Simulation summary

[vdW-DF2] Pb2 Ta1 (#70), uniaxial [010] strain of +1%: calculated energy gap = 0.00 eV
[HSE06] Cl3 Na1 (#166), uniaxial [1-100] strain of +0.5%: electron effective mass m* = 0.74 m₀
[r2SCAN] Ge1 O1 Rb1 (#139), under 3 GPa: N(E) within ~0.2 eV of EF = 0.193 states/eV per atom
[r2SCAN] Co2 Fe1 N1 Pd1 (#123): total magnetic moment per atom = 1.33 μ_B/atom
[PBEsol+D3] C8H32N4O16P4 (#82), under 2 GPa (remark: doubtful): hole effective mass (harmonic mean over directions) = 6.707 m₀
[r2SCAN] Cu2ZnSnO4 (P-1), P-1 order: V/N = 12.5 Å³/atom
[AM05] CrSnO2 (P63/mmc), spins up-down-up-down: largest atomic spin magnetic moment = 2.835 Bohr magnetons, total energy with respect to the solution started from parallel spins = 3.374 meV per Cr atom
[r2SCAN] CrCo7 (P4/mmm), +1.5% biaxial strain in the (001) plane (remark: doubtful): E_strain = 1.957 meV/atom, ⟨σ∥⟩ (tension positive) = 1.997 GPa
[PBEsol+SOC] Co1 Mn2 Sc3 (#123): N(E) within ~0.2 eV of EF = 1.119 states/eV per atom, largest atomic spin magnetic moment = 2.329 Bohr magnetons, maximum absolute m_orb over all atomic sites = 0.021 Bohr magnetons
[SevenNet-l3i5 (machine-learned potential)] Cr1 O2 Sr1 (#123), biaxially strained by -1% in the (100) plane: E_strain = 1.773 meV/atom, ⟨σ∥⟩ (tension positive) = -2.005 GPa
[HSE06] C2 Ge1 Si4 (#160), biaxially strained by +0.5% in the (0001) plane: N(E) within ~0.4 eV of EF = 0.123 states/eV per atom, E_strain = 0.460 meV/atom, ⟨σ∥⟩ (tension positive) = 1.016 GPa
[r2SCAN+SOC] Cu1 Ta2 W5 (#6): N(E) within ~0.2 eV of EF = 0.543 states/eV per atom
[r2SCAN] La3Li3Sb4 (I-43d): electron effective mass m* = 0.36 m₀
[rVV10] S1 Se9 Zr5 (#156), under 1.5 GPa (remark: doubtful: the gap is so narrow that the bands may be crossed or inverted): calculated energy gap = 0.11 eV
[SevenNet-0 (machine-learned potential)] ScCoZn (Imma), -2% biaxial strain in the (100) plane: E_strain = 5.410 meV/atom, ⟨σ∥⟩ (tension positive) = -2.898 GPa
[WC] Hf1 O8 Zr3 (#21) (remark: doubtful): hole effective mass (harmonic mean over directions) = 1.849 m₀
[rev-vdW-DF2] GeSi4C5 (Cm) (remark: doubtful: it includes the strain energy of another functional's geometry): formation enthalpy = -0.18 eV atom⁻¹
[r2SCAN+D3(BJ)] C2 Cu1 F6 O6 S2 (#2), uniaxial [010] strain of -0.5%: length of lattice vector a = 4.727 Å, cell length b = 4.847 Å, c-axis length = 10.53 Å, volumetric mass density = 2.894 g cm⁻³, average nearest-neighbor distance = 1.427 Å, d_min(S–first shell) = 1.433 Å; vs experiment: C2 Cu1 F6 O6 S2 (P-1): a = 4.99 Å (synchrotron X-ray powder diffraction, on the paper's own axes)
[PBEsol] Ir7 Zn1 (#225): bulk modulus B0 = 351 GPa
[r2SCAN] Fe2Pd8Ru (C2/m): mean bond length between the Ru site and its 12 nearest neighbours = 2.769 Å
[PBEsol] K2RuF6 (P-3m1): V/N = 14.7 Å³/atom
[PBEsol] Ce1 Li3 Sb2 (#164), strained +1.2% in shear between [11-20] and [1-100]: largest atomic spin magnetic moment = 0.876 Bohr magnetons, E_strain = 0.395 meV/atom, σ_shear = 0.487 GPa
[HISS] La4AsS7 (P-4m2): N(E) within ~0.4 eV of EF = 0.146 states/eV per atom
[SOGGA11] Mg5 Zr3 (#139): formation enthalpy = 0.09 eV atom⁻¹
[PBEsol+DMFT] Ti2CoPd2Si4 (P-3m1), -0.8% uniaxial strain along [11-20]: largest screened d-shell local moment in the paramagnetic phase = 0.176 Bohr magnetons, largest equal-time local magnetic moment of any d shell = 1.627 Bohr magnetons, quasi-particle mass in units of the bare band mass = 1.145
[HSE06] IrMn3Ag2 (Pm), -1% biaxial strain in the (001) plane: total magnetic moment per atom = 0.71 μ_B/atom
[PBEsol] Fe1 Mg2 O6 Ru1 (#146), R3 site ordering, fraction of unlike pairs = 23% (remark: doubtful): largest atomic spin magnetic moment = 3.612 Bohr magnetons, total energy with respect to the R3 configuration with 100% unlike-atom pairs = 26.32 meV/atom
[PBEsol] O5 Sc2 Si1 (#62): V/N = 12.7 Å³/atom
[r2SCAN] La2Ni4CuSi3 (P-4m2): V/N = 16.1 Å³/atom
[r2SCAN] As1 Br2 Sb1 Sr4 (#11): formation enthalpy = -1.82 eV atom⁻¹
[HSE06] MgCd3Te4 (I-42m), +0.75% biaxial strain in the (110) plane: calculated lowest direct bandgap = 1.855 eV, hole effective mass (harmonic mean over directions) = 0.306 m₀, E_strain = 0.648 meV/atom, ⟨σ∥⟩ (tension positive) = 0.483 GPa
[r2SCAN] Ag2 Pb1 S4 Sn1 (#23): electron effective mass m* = 0.44 m₀